Calculated properties

1. tetragonal BaPbO3, (100)-plane biaxial strain: +2%, cell clamped out of plane: MACE-MPA-0 (machine-learned potential) strain energy 8.970 meV per atom, average in-plane normal stress (+ tensile, − compressive) 4.144 GPa
2. RbScF2BrCl [I4/mmm]: r²SCAN+D3(BJ) (remark: doubtful) effective mass of electrons 1.72 m_e
3. InAl4As2Sb3 [Cm], +1% uniaxial strain along [010]: PBEsol cell volume per atom 27.5 A^3/atom
4. 3R-MoS2: HSE06+D3 cell volume per atom 17.6 A^3/atom; vs measured: volume = 17.61 Å³/atom (diffraction)
5. Zn3WN4 [I-42m]: LDA calculated band-gap energy 2.05 eV; vs measured: Zn3WN4 (Pmn21): band gap = 4.0 eV (powder, diffuse reflectance)
6. ordered Sc0.4In0.2Al0.4N [C2/m]: HISS calculated minimum vertical band gap 3.866 eV, hole effective mass (harmonic mean over directions) 0.586 m_e
7. ordered Zn0.25Mg0.75Se0.25Te0.75 [Pmm2]: PBEsol (remark: without LO-TO splitting) ω_max(Γ) 282 cm⁻¹
8. LaPtZn [P-6m2]: HSE06 electronic density of states near the Fermi level (within about 0.2 eV) 0.541 states/eV per atom, average electron speed at the Fermi level 5.818 10⁵ m/s, elastic stiffness coefficient c11 118.1 GPa, elastic stiffness coefficient c12 123.4 GPa, elastic stiffness coefficient c13 56.33 GPa, elastic stiffness coefficient c33 96.13 GPa
9. CdVPd2 [P4/mmm], on the lattice of MgVPd2: mBEEF electronic density of states near the Fermi level (within about 0.2 eV) 0.768 states/eV per atom, average electron speed at the Fermi level 3.815 10⁵ m/s
10. ordered PbCdS0.5Se1.5 [Pm]: PET-MAD-S 1.6 (machine-learned potential) (remark: without LO-TO splitting) ω_max(Γ) 192 cm⁻¹
11. ZnSe [R3m]: PET-MAD-S 1.6 (machine-learned potential) cell volume per atom 22.8 A^3/atom; vs measured: ZnSe (F-43m): volume = 22.55 Å³/atom (diffraction)
12. Sn5Si3C2 [R3m]: r2SCAN cell volume per atom 20.4 A^3/atom
13. h-BN [P63/mmc], +2.4% biaxial strain in the (0001) plane: GFN1-xTB (tight binding) calculated minimum vertical band gap 3.854 eV; vs measured: BN (hexagonal layered, P63/mmc): smallest direct gap = 6.36 eV (film, 300 K, photocurrent excitation spectroscopy)
14. NbMoSi4 [C2/m]: vdW-DF-C09 (remark: doubtful: it includes the strain energy of another functional's geometry) heat of formation -0.54 eV per atom
15. Cs2Sr2AsBi [P4mm]: r2SCAN a-axis lattice constant 5.623 angstrom, lattice parameter c 8.718 angstrom, crystal density 4.368 g/cm³, average nearest-neighbor distance 3.410 angstrom, average distance from As to its 4 nearest neighbors 3.162 angstrom
16. chalcopyrite CuInTe2, ε = -3% along [100], all other strain components zero: PET-OMAD-S (machine-learned potential) strain energy 5.385 meV per atom, uniaxial stress (+ tensile, − compressive) -1.959 GPa